1. In3P2As [P3m1]: revPBE+D3(BJ) calculated lowest direct band-gap energy E_dir 0.479 eV
2. rock-salt LiCl [#225]: DFT-PBE calculated lowest direct band-gap energy E_dir 6.364 eV; vs experiment: band gap = 9.4 eV (rock salt, mostly low-temperature values)
3. Ge2Sc2Se5 [#164]: GLLB-SC calculated lowest direct band-gap energy E_dir 1.316 eV
4. SiO2, (100) surface slab, around 8 Å in thickness: DFT-HSE06 calculated lowest direct band-gap energy E_dir 7.377 eV
5. LuLaN2(110) slab [#123], 12.4 Å thick: HSE03 (remark: doubtful: the k-points may have missed a band edge, or a crossing of bands) calculated lowest direct band-gap energy E_dir 0.167 eV
6. zinc-blende CdS: HSE06@PBE calculated lowest direct band-gap energy E_dir 1.960 eV; vs experiment: band gap = 2.4 eV (sphalerite)
7. Zn2SSe(11-20) slab [#156], 3.9 Å thick: HSE06@PBE calculated lowest direct band-gap energy E_dir 4.018 eV
8. AlBN2 [Cm]: DFT-PBE calculated lowest direct band-gap energy E_dir 2.914 eV
9. Ga4P2AsSb [#160]: PBE0 calculated lowest direct band-gap energy E_dir 0.832 eV
10. BiSc2O4Br [#123]: HSEsol calculated lowest direct band-gap energy E_dir 3.494 eV
11. MoO3-II [#11]: DFT-r2SCAN calculated lowest direct band-gap energy E_dir 3.201 eV; vs experiment: MoO3 (orthorhombic alpha-MoO3, Pnma): smallest direct gap = 3.2 eV (nanostructure, diffuse reflectance spectroscopy)
12. rhombohedral GeTe: PW91 calculated lowest direct band-gap energy E_dir 0.548 eV
13. SnSSe [#8]: HSE06@PBE calculated lowest direct band-gap energy E_dir 1.388 eV
14. In2AlCu3O6 [#12]: DFT-PBEsol calculated lowest direct band-gap energy E_dir 0.797 eV
15. Li2TeO3 [#15], 2D form, 1L nanosheet: PBE+D3(BJ) calculated lowest direct band-gap energy E_dir 4.171 eV
16. AlGa2Sb3(100) slab [#119], 6.6 Å thick: DFT-PBE calculated lowest direct band-gap energy E_dir 0.456 eV